Computed values

DFT-r2SCAN predicts that Al2 Ge2 Y1 [P-3m1, #164] has a bulk modulus B0 of 79 GPa.

DFT-r2SCAN predicts that F7 Sc1 Zn2 [I4/mmm, #139] has an atomic volume of 25.1 Å^3/atom.

DFT-PBE predicts that Gd1 Mg1 Pd1 [P-62m, #189] has a bulk modulus B0 of 66 GPa.

DFT-r2SCAN predicts that B11 C1 K2 [P4mm, #99] has an atomic volume of 10.3 Å^3/atom.

r²SCAN+U+rVV10 predicts that Co2FeO3F [Ima2] has a volumetric mass density of 5.19 g/cm3 and an E_hull (compound itself excluded from the hull) of 36 meV per atom.

DFT-HSE06 gives Sr2SbI [R-3m] a calculated Eg of 1.72 eV.

DFT-r2SCAN predicts that LaTcRh2Ga2 [Cmmm] has a volumetric mass density of 9.04 g/cm3, a cohesive energy per atom of 5.04 eV/atom and a total density of states (TDOS) at EF of 0.646 per eV per atom.

DFT-r2SCAN gives LiLa2HO3 [Immm] a bulk modulus B0 of 133 GPa.

DFT-r2SCAN gives Ir2 Li1 Ta1 [Fm-3m, #225] a volumetric mass density of 16.62 g/cm3, an E_hull (compound itself excluded from the hull) of -138 meV per atom, a cohesive energy per atom of 6.62 eV/atom and a total density of states (TDOS) at EF of 0.05 per eV per atom.

DFT-PBE gives Hf3ZrNi2 [Fmm2] a ΔHf of -0.33 eV/atom.

DFT-r2SCAN predicts that Ag1 Cu1 F4 Li1 [I-4, #82] has a volumetric mass density of 4.57 g/cm3 and a cohesive energy per atom of 3.64 eV/atom.

DFT-PBE gives As4 Cu1 Sr3 Ta1 [C2, #5] a volumetric mass density of 5.41 g/cm3, an E_hull (compound itself excluded from the hull) of 30 meV per atom and a cohesive energy per atom of 4.00 eV/atom.

r²SCAN+U gives Cr1 F3 Ir2 Mn1 O5 [Pmn21, #31] a maximum local magnetic moment of 4.24 Bohr magnetons, a μ_0M_s of 0.00 T, a magnitude of the spin polarization at the Fermi level of 0.0 % and an energy of the lowest non-ferromagnetic order relative to the ferromagnetic state of -5 meV per magnetic atom.

DFT-r2SCAN predicts that ScIr3Si2 [Imma] (no spin) has a ΔHf of -0.92 eV/atom.

DFT-r2SCAN predicts that LaAcGa2O6 [R32] has a volumetric mass density of 8.27 g/cm3, an E_hull (compound itself excluded from the hull) of 6 meV per atom and a cohesive energy per atom of 5.98 eV/atom.

r²SCAN+rVV10 predicts that palladium(II) chloride [R-3m, #166] has a magnetization M of 0.00 Bohr magnetons per atom.

rev-vdW-DF2 predicts that CsAuTe [Pmma] has an atomic volume of 39.4 Å^3/atom. In experiments on it, the volume is 39.55 Å³/atom (diffraction).

a test of r²SCAN's magnetic order (no splitting calculated) predicts that defect pyrochlore RbFe2F6 has an average altermagnetic spin splitting (HSE06) of 0.000 eV.

DD-r²SCANH with spin-orbit coupling predicts that Cu2 O4 W1 [Fmm2, #42] has a calculated Eg of 0.98 eV. As measured, Cu2 O4 W1 (P1) has a band gap of 1.97 eV (powder, diffuse reflectance).

DFT-PBE predicts that lead fluoride [C2/m, #12] has a magnetization M of 0.00 Bohr magnetons per atom.

HSEsol gives K1 La1 S4 Si1 [P21, #4] an atomic volume of 25.5 Å^3/atom.

r²SCAN+D4 predicts that As1 Cl1 Te1 [P63mc, #186] has a calculated difference between the minimum direct gap and the fundamental band gap of the freestanding monolayer of 0.32 eV, a depth of the highest occupied state below the vacuum level in an isolated layer of 6.39 eV, a work function difference ΔΦ between the two faces of a free-standing layer of 1.76 eV, a calculated band gap shift of the free-standing single layer relative to the bulk of 0.65 eV and a net sheet magnetisation of a free-standing layer of 0 μB per nm².

DFT-r2SCAN gives Al1 Gd1 Ge2 Zn1 [P3m1, #156] a volumetric mass density of 6.33 g/cm3, an E_hull (compound itself excluded from the hull) of -34 meV per atom, a cohesive energy per atom of 3.87 eV/atom and a total density of states (TDOS) at EF of 0.13 per eV per atom.

DFT-r2SCAN predicts that SrTi2Bi2O [P4/mmm] has a maximum local magnetic moment of 0.53 Bohr magnetons, a μ_0M_s of 0.00 T, a magnitude of the spin polarization at the Fermi level of 0.0 % and an energy of the lowest non-ferromagnetic order relative to the ferromagnetic state of -24 meV per magnetic atom.

DFT-PBE gives Br1 Li2 N3 [Ibam, #72] a ΔHf of -0.59 eV/atom.

DFT-r2SCAN predicts that B2 Ba1 S4 [Cc, #9] has an atomic volume of 21.6 Å^3/atom. In the lab, it shows a volume of 20.99 Å³/atom (diffraction).

DFT-PBE gives Cu2 Mn5 O12 [P-1, #2] a magnetization M of 0.16 Bohr magnetons per atom.

DFT-HSE06 predicts that Hg1 Se4 Ti1 Tl2 [Fddd, #70] has a calculated smallest direct gap of 2.22 eV.

r²SCAN+rVV10 gives Lu2 Mg1 Se4 [P4122, #91] a volumetric mass density of 6.63 g/cm3 and a cohesive energy per atom of 5.01 eV/atom.

r²SCAN+rVV10 predicts that Cu2 Sn1 Te3 [Imm2, #44] has an elastic shear modulus of 23 GPa and a tensile modulus of 61 GPa.

DFT-r2SCAN predicts that O12 Tl3 U4 [P4/mmm, #123] has a maximum local magnetic moment of 0.89 Bohr magnetons, a μ_0M_s of 0.00 T, a magnitude of the spin polarization at the Fermi level of 0.0 % and an energy of the lowest non-ferromagnetic order relative to the ferromagnetic state of -8 meV per magnetic atom.

r²SCAN+U gives Lu3Ni2TaO9 [Cc] an atomic volume of 12.4 Å^3/atom.